Simulation summary

compound & symmetry & system & functional & average volume per atom [Å³/atom] & measured \\
\hline
CuCrO2 & P63/mmc & - & r2SCAN+U & 10.9 & volume = 10.92 Å³/atom (diffraction) \\
rhombohedral La4Si2I & R-3m & spin polarization neglected & r2SCAN+rVV10 & 34.9 & - \\
NiAl24B7N32 & P1 & - & r2SCAN meta-GGA & 9.7 & - \\
monoclinic CuGeSiP3 & Cm & - & DFT (PBEsol) & 18.3 & - \\